Simulation summary

Li3PrBi2 in P-3m1 was studied in PBEsol+SOC, where its magnetic moment equals 0.35 μB/atom.

Within MACE-MPA-0 (machine-learned potential), rhombohedral PtBi2SnO6 in R3 (remark: without LO-TO splitting) is found to have a highest zone-center phonon of 458 cm-1.

Within PBEsol, hexagonal BaAl2Ga2O7 in P6_3/m is found to have a hole mass (harmonic mean over directions) of 2.231 m_e.

Within PET-OMat-S (machine-learned potential), Nb3W2Mo3 in Immm (+1% biaxial strain in the (001) plane) is found to have an energy relative to the unstrained cell of 3.295 meV/atom and a mean in-plane stress, positive in tension of 3.119 GPa.

Within HSE06, orthorhombic Zr2Ru3CoSi2Ge in Amm2 is found to have a volume of 14.8 Å³/atom.

monoclinic C34H24Se2 in C2/c was studied in rVV10, where its volume equals 9.9 Å³/atom.

Within SevenNet-0 (machine-learned potential), rhombohedral Cd5Zn2Se7 in R3m (+1.5% biaxial strain in the (0001) plane) is found to have an energy relative to the unstrained cell of 2.962 meV/atom and a mean in-plane stress, positive in tension of 1.112 GPa.

tetragonal Sr2Rh4NiBi3 in P-4m2 was studied in PBEsol, where its formation energy equals -0.29 eV/atom.

Within SCAN+rVV10, trirutile magnesium tantalate (-4.5% biaxial strain in the (001) plane, other dimensions held) is found to have a theoretical smallest direct gap of 3.699 eV. In the lab, unstrained MgTa2O6 (P42/mnm) shows a band gap of 4.28 eV (absorption edge in optical transmission).

Within PBEsol, tetragonal InAl4As4Sb in I-4m2 is found to have a hole mass (harmonic mean over directions) of 0.173 m_e, a shear modulus (Hill average) of 33.70 GPa, a Young's modulus (Hill average) of 86.09 GPa, an elastic constant C11 of 116.9 GPa and an elastic constant C12 of 28.12 GPa.

rhombohedral GaAl2B2Sb5 in R3m was studied in PET-MAD-S 1.6 (machine-learned potential), where its shear modulus (Hill average) equals 38.69 GPa, its Young's modulus (Hill average) equals 96.43 GPa, its elastic constant C11 equals 114.0 GPa, its elastic constant C12 equals 34.09 GPa, its elastic constant C13 equals 32.42 GPa and its elastic constant C33 equals 147.0 GPa.

orthorhombic CuPdAgIn in Pmm2 was studied in PBEsol, where its formation energy equals -0.19 eV/atom.